Computed values

compound, space group, case, experimental value, functional, remark, result
trigonal CoAg2Al, P3m1, at 10 GPa, -, DFT-PBEsol, -, change in volume -6.373 %
TaNb4VN6, P-6, -1% uniaxial strain along [1-100], -, DFT-r2SCAN, -, mean transverse strain 0.259 %
rhombohedral Pt4Bi7Sb, R3, +1.6% biaxial strain in the (0001) plane, -, PET-OMat-S (machine-learned potential), -, volume 26.5 Å³ per atom
rutile-type iron difluoride, -, +1% uniaxial strain along [001], unstrained FeF2 (P42/mnm): volume 12.16 Å³/atom (diffraction), DFT-PBE, -, volume 12.5 Å³ per atom
beta-carborundum, -, +1% biaxial strain in the (111) plane, unstrained SiC (F-43m): volume 10.35 Å³/atom (diffraction), GFN1-xTB (tight binding), -, volume 11.5 Å³ per atom
AgCuSn2, P-3m1, -, -, MS2, doubtful: it includes the strain energy of another functional's geometry, energy of formation -0.05 eV per atom
monoclinic Al3PAsSb, Cm, -, -, DFT-PBE, -, computed smallest direct gap 0.896 eV
trigonal ordered InP0.5Sb0.5, P3m1, +1% biaxial strain in the (11-20) plane, -, SCAN, "doubtful: the k-mesh, or the interpolation on it, may be too coarse", density of states within about 0.2 eV of the Fermi level 0.045 states/eV per atom
cubic ordered Ta0.5Nb0.5Co2, F-43m, -0.8% uniaxial strain along [001], -, DFT-PBE, -, net moment 0.16 μB per atom
Sn3C2Ge, Cmc21, -, -, PBE+D3, -, density of states within about 0.4 eV of the Fermi level 0.112 states/eV per atom
tetragonal TaRhCo2, P4/mmm, -, -, SevenNet-0 (machine-learned potential), without LO-TO splitting, top optical phonon 224 cm⁻¹
breithauptite (NiSb), P63/mmc, -2% uniaxial strain along [0001], -, DFT-r2SCAN, without LO-TO splitting, top optical phonon 279 cm⁻¹
KBa4Sb3O, I4/mcm, -0.75% biaxial strain in the (010) plane, -, DFT-r2SCAN, -, strain normal to the (010) plane 0.532 %
tetragonal La-438, I4/mmm, +2% biaxial strain in the (001) plane, -, DFT-PBE, -, net moment 0.12 μB per atom
HfZrO4, P-4m2, -2% biaxial strain in the (001) plane, -, WC, -, volume 10.7 Å³ per atom
trigonal InGaAlP3, P3m1, -, -, PBEsol+D3, -, computed band gap 0.92 eV
tetragonal Li2Cr2CS, P4mm, -, -, PW91, doubtful: it includes the strain energy of another functional's geometry, energy of formation -0.28 eV per atom
KI, Fm-3m, -, volume 44.09 Å³/atom (diffraction), MACE-MPA-0 (machine-learned potential), -, volume 46.1 Å³ per atom
hexagonal TaMoSe4, P-6m2, -, -, DFT-PBEsol, -, density of states within about 0.2 eV of the Fermi level 0.436 states/eV per atom
tetragonal CoNi3CuAl5, P4mm, -, -, revTPSS, doubtful: it includes the strain energy of another functional's geometry, energy of formation -0.56 eV per atom
rhombohedral Hf2Ti2C3N, R3m, -, -, PET-MAD-S 1.6 (machine-learned potential), -, bulk modulus 229 GPa
GeSb2SeTe3, -, "free-standing 2D crystal, +3.6% uniaxial strain in its plane, at right angles to a shortest lattice vector, other dimensions held", -, DFT (LDA), doubtful, electron affinity 5.48 eV
trigonal VSSe, P3m1, on the lattice of NbSSe, -, DFT (LDA), -, net moment 0.22 μB per atom
rhombohedral Hf2Ti2VN5, R-3m, -4.5% uniaxial strain along [11-20], -, LAK, -, volume 10.2 Å³ per atom